Within r2SCAN with HSE06 band edges, a Si-on-N substitution (Si_N) in VCa3N3 in No. 63 (site 8g at 0.19 0.62 0.25) is found to have a 300 K emission peak width (FWHM) for capture of a VBM hole by the -1 charge state of 0.33 eV.
Within DFT-r2SCAN, the (10-10) surface plane of RhSrTeO6 in No. 149 (terminated by a half-occupied layer of SrO2, with Te beneath) is found to have a work function φ of 4.77 eV.
Within r2SCAN with HSE06 band edges, a missing Mg atom (v_Mg) in SnMgN2 in No. 122 is found to have a (3+/2+) triple donor level above the valence band of 0.32 eV, a (3+/2+) triple donor level below the conduction band of 1.86 eV, a (-/2-) double acceptor level above the valence band of 1.77 eV and a (-/2-) double acceptor level below the conduction band of 0.41 eV.
Within r2SCAN+rVV10, Bi2Te2S in No. 160 is found to have a calculated energy band gap of an isolated layer of 1.47 eV and a calculated monolayer direct band gap of 1.50 eV.
Within DFT-r2SCAN, an excess electron self-trapped as a small polaron in BeZn4S5 in No. 119 (remark: no self-trapped carrier was found) is found to have a trapping energy of 0.00 eV.
Within DFT-HSE06, a La-on-Sr substitution (La_Sr) in Bi2SrO4 in No. 12 (remark: further charges may be stable) is found to have a (+/0) donor level above the valence band of 3.75 eV and a (+/0) donor level below the conduction band of 0.03 eV.
Within DFT-r2SCAN, the (001) surface plane of Pd2As in No. 36 (Pd-terminated, with Pd and Pd beneath) is found to have a work function φ of 4.54 eV.
Within r2SCAN with HSE06 band edges, the H interstitial (H_i) in Be2Ge2AsP3 in No. 5 (in the growth that favours it most) is found to have a formation energy at the VBM for charge state +1 of 1.18 eV and a formation energy at the VBM for charge state -1 of 3.40 eV.
Within r2SCAN with HSE06 band edges, a missing Nb atom (v_Nb) in NbInO4 in No. 12 is found to have a zero-phonon line for hole capture in charge state -2 of 2.56 eV, a relaxation energy for hole capture in charge state -2 of 1.54 eV, a mean energy of the phonons coupled to hole capture by a centre of charge -2 of 39 meV, a lower bound on the electron–phonon coupling strength (Huang–Rhys S) for hole capture at defect charge -2 of 39.2, a classical barrier for nonradiative hole capture in charge state -2 of 0.17 eV and a peak photon energy emitted if hole capture by the -2 charge state is radiative of 1.02 eV.
Sn at infinite dilution in C14 Fe2Ti was studied in DFT-r2SCAN (remark: it replaces Ti), where its solution energy referenced to the solute chemical potential at saturation equals 0.13 eV and its volume difference relative to the pure host equals 3.6 Å³ per solute atom.
LaTl4F7 in No. 12 was studied in r2SCAN+rVV10, where its La–F nearest-neighbor distance equals 2.31 Å and its Tl–F nearest-neighbor distance equals 2.39 Å.
A pair made of a Ge-on-Si substitution and a F-on-C substitution (Ge_Si–F_C) in 4H-SiC was studied in DFT-r2SCAN, where its metastable (3+/2+) triple donor level above the valence band equals 0.58 eV and its metastable (2+/+) double donor level above the valence band equals 0.45 eV.
In at infinite dilution in Sc5Si3 in No. 193 was studied in DFT-r2SCAN (remark: it replaces Si; with a chemical potential of -2.16 eV for the replaced atom), where its solution energy E_sol (elemental solute reference) equals -0.90 eV.
Within r2SCAN+rVV10 with HSE06 band edges, Nd on Mo's site in MoS2 in P63/mmc (remark: further charges may be stable; The perfect crystal gains by a distortion that a defect or a carrier set off in another calculation, so it is probably unstable at 0 K, and these numbers are for the undistorted form; 4f levels left out) is found to have a (0/-) acceptor level above the valence band of 0.49 eV and a (0/-) acceptor level below the conduction band of 1.25 eV.
Within RPA+ on r2SCAN's orbitals, I migration by the vacancy mechanism in RbI (rock-salt, charge +1) is found to have a migration energy for a nearest-neighbour jump of 5.23 Å of 0.67 eV.
Within r2SCAN with HSE06 band edges, a missing Ge atom (v_Ge) in Ca2Ge3O8 in No. 12 (site 4h at 0 0.26 0.5) is found to have a (2+/+) double donor level above the valence band of 0.53 eV, a (2+/+) double donor level below the conduction band of 4.53 eV, a (+/0) donor level above the valence band of 1.52 eV, a (+/0) donor level below the conduction band of 3.54 eV, a (0/-) acceptor level above the valence band of 1.88 eV and a (0/-) acceptor level below the conduction band of 3.18 eV.
The (100) surface plane of B2 CdSm (Cd-terminated, with Sm beneath) was studied in DFT-r2SCAN, where its work function φ equals 3.97 eV.
Within DFT-r2SCAN, the (101) surface of LiBrO4·H2O in C2/c (ending in half a plane of O over half a plane of O and H) is found to have an occupied surface-state energy referenced to the valence band top of 0.37 eV and an isotropic surface stress f (tensile positive) of 0.4 N/m.
Within r2SCAN with HSE06 band edges, a F-on-O substitution (F_O) in Ti3PbO7 in No. 11 (site 2e at 0.83 0.25 0.94, in the growth that favours it most) (remark: further charges may be stable) is found to have a formation energy at the VBM for charge state +1 of -2.21 eV.
Within DFT-r2SCAN, the (10-11) surface of Ir2Al5 in P63/mmc (ending in half a plane of Al over Al and 2 Ir) is found to have a change in distance of the outermost Al atoms from the slab midplane on relaxation of -0.07 Å.
krieselite (Al2GeO4F2) was studied in DFT-r2SCAN, where its volume per atom equals 10.1 Å3/atom. Experimentally, Al2GeO4F2 (Pnma) has a volume of 10.11 Å³/atom (302 K, diffraction).
Within r2SCAN+rVV10, the (001) surface plane of BiTeSe in No. 12 (BiTe-terminated, with Se beneath, from the bulk band edges) is found to have an ionization energy of 4.70 eV.
Within r2SCAN with HSE06 band edges, a N-on-O substitution (N_O) in Ca4P6O19 in No. 2 (site 2i at 0.39 0.73 0.72, in the growth that favours it most) is found to have a formation energy at the VBM for charge state +1 of 1.91 eV, a formation energy at the VBM for charge state 0 of 2.16 eV and a formation energy at the VBM for charge state -1 of 4.07 eV.
H interstitial migration in θ-Al2O3 (1+ charge state) was studied in RPA+ on HSE06's orbitals (remark: this method missed its lab check), where its migration barrier along [0 1 0] equals 0.38 eV.
A N-on-S substitution (N_S) in SnMgAg2S4 in No. 82 was studied in r2SCAN with HSE06 band edges, where its PL band width W(300 K) for electron capture by the 0 state equals 0.27 eV.
Within DFT-r2SCAN, the (001) surface plane of KCu2S2O10H2 in No. 12 (terminated by a half-occupied layer of KO2, with S beneath) is found to have an occupied surface-state energy referenced to the valence band top of 0.15 eV and an isotropic surface stress f (tensile positive) of 0.7 N/m.
Within DFT-HSE06, a W antisite on the Mg site (W_Mg) in double perovskite WMgCa2O6 is found to have a (4+/3+) transition level above the valence band of 3.45 eV, a (4+/3+) transition level below the conduction band of 1.40 eV, a (3+/2+) triple donor level above the valence band of 3.72 eV, a (3+/2+) triple donor level below the conduction band of 1.12 eV, a (2+/+) double donor level above the valence band of 3.89 eV and a (2+/+) double donor level below the conduction band of 0.96 eV.
Within r2SCAN with HSE06 band edges, a Tb-on-K substitution (Tb_K) in K6Si2O7 in No. 14 (site 4e at 0.29 0.53 0.05, in the growth that favours it most) (remark: further charges may be stable) is found to have an E_form (EF at midgap) of -0.10 eV.
Within DFT-r2SCAN, Al on Sc's site next to a vacancy of Sc in cubic Sc2O3 in Ia-3 (remark: the host may rearrange around Al_Sc–v_Sc(+1)) is found to have a (+/0) donor level above the valence band of 0.32 eV.
Within DFT-HSE06, the (10-10) surface plane of Mg5Te4Se in No. 156 (Mg5Te5-terminated, with Mg5Te3Se2 beneath, from the bulk band edges) is found to have an ionization energy of 6.42 eV.
P on S's site in galena (PbS) in Fm-3m (in the growth that favours it most) was studied in r2SCAN+rVV10 with HSE06 band edges, where its E_form (EF at midgap) equals 0.29 eV.
Within r2SCAN with HSE06 band edges, a Cd-on-Cu substitution (Cd_Cu) in cuprite (Cu2O) is found to have a zero-phonon line for hole capture in charge state 0 of 1.28 eV, a relaxation energy for hole capture in charge state 0 of 0.15 eV, a mean energy of the phonons coupled to hole capture by a centre of charge 0 of 32 meV, a classical barrier for nonradiative hole capture in charge state 0 of 2.11 eV, a peak photon energy emitted if hole capture by the 0 charge state is radiative of 1.13 eV and a 300 K emission peak width (FWHM) for capture of a VBM hole by the 0 charge state of 0.22 eV.